Simulation summary

Ti₃Ru [Fm-3m, No. 225] was studied in MACE-MPA-0 (machine-learned potential), where its mean atomic volume equals 15.6 Å3/atom.
InGaTe [P3m1, No. 156] was studied in LDA, where its mean atomic volume equals 25.7 Å3/atom.
Within HSE06, CuAg₃Si₂Se₆ [P1, No. 1] (at 0.5 GPa) is found to have a mean atomic volume of 23.8 Å3/atom.
NiSi [P4/nmm, No. 129] was studied in LAK, where its mean atomic volume equals 11.6 Å3/atom. In experiments on NiSi (Pnma), the volume is 12.10 Å³/atom (diffraction).
Within HSE06, K2WO2F4 [C2/m] is found to have a mean atomic volume of 15.9 Å3/atom.
Within LDA, WC-type TaAs is found to have a mean atomic volume of 16.7 Å3/atom.
H2HgNCl [Pmma] (+0.5% uniaxial strain along [010]) was studied in r2SCAN+rVV10, where its mean atomic volume equals 15.0 Å3/atom.
Within PET-OMAD-S (machine-learned potential), CaPb₃ [Pm-3m, No. 221] is found to have a mean atomic volume of 28.7 Å3/atom. When CaPb3 (Pm-3m) is measured, the volume is 29.25 Å³/atom (diffraction).
Within PET-OMat-S (machine-learned potential), Sc₄HfCu [P4/mmm, No. 123] is found to have a mean atomic volume of 21.8 Å3/atom.
Within PBEsol, ZnSiO3 [R3c] is found to have a mean atomic volume of 8.4 Å3/atom. In experiments on ZnSiO3 (C2/c), the volume is 11.05 Å³/atom (diffraction).
CdBeZn₂S₄ [P3m1, No. 156] was studied in r2SCAN, where its mean atomic volume equals 19.6 Å3/atom.
Cs₂MoOBr₅ [I4mm, No. 107] (+3% biaxial strain in the (001) plane) was studied in AM05, where its mean atomic volume equals 35.6 Å3/atom.
Within HISS, cuprite (Cu₂O) (at 2 GPa) is found to have a mean atomic volume of 12.8 Å3/atom. In the lab, Cu2O (Pn-3m) at ambient pressure shows a volume of 12.97 Å³/atom (diffraction).
Na₃AlAs₂ [Ibam, No. 72] was studied in PBEsol, where its mean atomic volume equals 23.9 Å3/atom.
Within BEEF-vdW, CsAuZnTe₂ [Cmme, No. 67] is found to have a mean atomic volume of 37.5 Å3/atom.
Within r2SCAN+D3(BJ), ZrTe [P4/nmm, No. 129] is found to have a mean atomic volume of 25.1 Å3/atom. Experiment gives ZrTe (P-6m2) a volume of 23.68 Å³/atom (diffraction).